Calculated properties

We ran PET-MAD-S 1.6 (machine-learned potential) on the neutral V_Pt defect (site 1 of 4) in TaPt9Ga2 [P4/mmm, no. 123] (24-atom cell, chemical potentials of the pure elements) and found that its E_form is 1.80 eV.
When the CaCuO2 (110) surface [Cmmm, no. 65] (18.9-Å-thick slab) is calculated with AM05, the DOS near E_F (about ±0.2 eV) is 0.476 states/eV per atom.
When the Hf_Zr defect in Zr3FeAl3Si2 [P-62m, no. 189] (x_Hf = 16.7%) is calculated with GGA-PBEsol, the DOS near E_F (about ±0.4 eV) is 0.633 states/eV per atom.
We ran HSE on Cs substituting for Ba in cubic perovskite BaMoO3 [Pm-3m] (1 in 8) and found that its DOS near E_F (about ±0.4 eV) is 0.298 states/eV per atom.
We ran LDA on the InSeO3F (100) surface [P-1, no. 2] (8.2-Å-thick slab) and found that its ionization energy is 7.92 eV.
We ran HISS+SOC on the neutral O_i defect in Cs2ZrSe3 [Cmcm, no. 63] (24 atoms/cell) and found that its computed largest energy gap near the Fermi level is 2.685 eV and its computed ε(lowest unoccupied) − ε(highest occupied) is 2.685 eV.
When the Cd_In defect (site 1 of 3) in In3GaAl3N7 [Cm, no. 8] (1 of 6 replaced) is calculated with DD-PBE0, the computed largest energy gap near the Fermi level is 1.013 eV and the computed ε(lowest unoccupied) − ε(highest occupied) is 0.000 eV.
When TbVO4 (terbium orthovanadate) [I41/amd, no. 141] is calculated with PET-OMat-S (machine-learned potential), the cell volume per atom is 13.9 Å³ per atom. Experimentally, TbVO4 (I41/amd) has a volume of 13.44 Å³/atom (diffraction).
We ran GGA-PBEsol on a thin film exposing the (010) face of IrRhAl4 (~7 Å thick, indexed on the ordered crystal's axes) and found that its computed electronic band gap is 0.00 eV.
We ran HSE on the MnFe2Co3 (100) surface [Cmmm, no. 65] (8.3-Å-thick slab) and found that its computed electronic band gap is 0.00 eV.
When the Al_Sn defect in NiSn4 [P4/nbm, no. 125] (x_Al = 12.5%) is calculated with HISS (remark: doubtful: this method may have relaxed the cell to another structure than the given one), the DOS near E_F (about ±0.4 eV) is 0.306 states/eV per atom.
When ScTiNi2 [P4/mmm, no. 123] is calculated with MACE-MPA-0 (machine-learned potential), the C44 is 38.90 GPa, the Poisson's ratio (Voigt–Reuss–Hill average) is 0.357, the longitudinal sound speed in the polycrystalline material is 5.302 km s⁻¹, the transverse sound velocity v_t of the polycrystalline aggregate is 2.501 km s⁻¹ and the elastic Debye temperature θ_D is 340.6 K.
We ran GGA-PBEsol on Ni3AuInBi [P3m1] (remark: without LO-TO splitting) and found that its highest phonon wavenumber at q = 0 (without LO–TO splitting) is 188 cm-1.
We ran rev-vdW-DF2 on CdZn4SeTe4 [Imm2, no. 44] and found that its computed electronic band gap is 0.89 eV.
We ran MACE-MPA-0 (machine-learned potential) on the neutral V_Ru defect (next to 8 Ru and 4 Ta) in Ta2Ru5Co [P4/mmm, no. 123] (32-atom cell, chemical potentials of the pure elements) and found that its E_form is 2.44 eV.
We ran optB86b-vdW on Sc6RhAs2 [P-62m] (remark: doubtful: it includes the strain energy of another functional's geometry) and found that its ΔH_f is -0.89 eV/atom.
When the Ti2Mo2N3 (100) surface [I4/mmm, no. 139] (8.4-Å-thick slab) is calculated with HSE (remark: doubtful: it includes the strain energy of another functional's geometry), the surface energy per unit area is 1.81 J/m².
When the MgCd2SSe2 (11-20) surface [P3m1, no. 156] (9.7-Å-thick slab) is calculated with r²SCAN, the conduction band minimum below the vacuum level is 4.73 eV.
We ran HSE on the Ag2In3 (110) surface [C2/m, no. 12] (9.0-Å-thick slab) and found that its computed electronic band gap is 0.00 eV.
We ran SevenNet-0 (machine-learned potential) on La3Rh2PtSn3 [P-62m, no. 189] and found that its cell volume per atom is 23.6 Å³ per atom.
We ran MACE-MPA-0 (machine-learned potential) on Ti2Fe3Sb2 [R3m, no. 160] and found that its Hill shear modulus is 72.93 GPa, its VRH Young's modulus is 194.4 GPa, its C11 is 296.5 GPa, its C12 is 149.2 GPa, its C13 is 143.2 GPa and its C33 is 283.7 GPa.
When the Ag2CdGeSeTe3 (010) surface [Cm, no. 8] (13.3-Å-thick slab) is calculated with GGA-PBEsol, the surface energy per unit area is 0.40 J/m².
When the Pt_Ge defect in chalcopyrite zinc germanium diarsenide (1 of 8 replaced) is calculated with BEEF-vdW (remark: doubtful: it includes the strain energy of another functional's geometry), the energy of substitution is 0.77 eV.
We ran HSE12s on the (0001) surface of Pt6Ga8Si [R-3] (10.5 Å film) and found that its DOS near E_F (about ±0.2 eV) is 0.204 states/eV per atom.
When CaMg4Rh [Pmma, no. 51] is calculated with HSE, the DOS near E_F (about ±0.4 eV) is 0.442 states/eV per atom.
When Sn substituting for As in As2S5 [C2/c] (1 in 8) is calculated with LAK, the net spin magnetic moment per cell is 1 Bohr magnetons and the largest single-site spin moment (m_max) is 0.277 Bohr magnetons.
We ran HSE on the P_Pb defect in tetragonal lead(II) titanate (1 of 8 replaced) (remark: doubtful: it includes the strain energy of another functional's geometry) and found that its energy of substitution is 1.59 eV.
When In6NP3As2 [Cm, no. 8] is calculated with r²SCAN0, the computed largest energy gap near the Fermi level is 0.624 eV and the computed ε(lowest unoccupied) − ε(highest occupied) is 0.624 eV.
When Cu2PdCo4Ni [P4/mmm, no. 123] is calculated with r²SCAN, the magnetic moment per atom is 1.07 μB/atom.
When the neutral Cr_W defect (14-fold site) in W8Cr [I4/mmm, no. 139] (27 atoms/cell) is calculated with BEEF-vdW, the DOS near E_F (about ±0.4 eV) is 0.589 states/eV per atom.
We ran GGA-PBEsol on the neutral F_i defect in glaserite-type K3NaMo2O8 [P-3m1, no. 164] (42-atom cell, chemical potentials of the pure elements) and found that its E_form is -1.04 eV.
When FrK2AgAu2Bi2 [C2/m, no. 12] is calculated with GGA-PBEsol, the bulk modulus is 20 GPa.